Computed values

Crystal  Symmetry  experiment  Theory  Remark  Result
Sc5AgSe8  F-43m  -  HSE06  -  atomic volume 25.4 Å³/atom
Cs4HFBr2  P2/m  -  r2SCAN  doubtful  hole eff. mass (directional harmonic avg.) 2.461 m₀
Sc3Ti2GaCo6  Immm  -  rev-vdW-DF2  -  computed band-gap energy 0.00 eV
palladium ditelluride  P-3m1  volume = 23.90 Å³/atom (113 K, diffraction)  r2SCAN  -  atomic volume 25.1 Å³/atom
Hf3Sb2  R-3m  -  OFR2  -  formation enthalpy -0.37 eV per atom
SrC6  R-3m  SrC6 (stage-1 graphite intercalation compound, P63/mmc): highest zone-centre phonon = 1510 cm⁻¹ (300 K, micro-Raman)  PET-OMat-S (machine-learned potential)  without LO-TO splitting  highest phonon wavenumber at q = 0 (without LO–TO splitting) 1424 1/cm
Co3Pt6Cu2Ni  C2/m  -  PBEsol  -  atomic volume 13.2 Å³/atom
CsZnSbCl6  P312  -  r²SCAN+D3(BJ)  -  formation enthalpy -1.45 eV per atom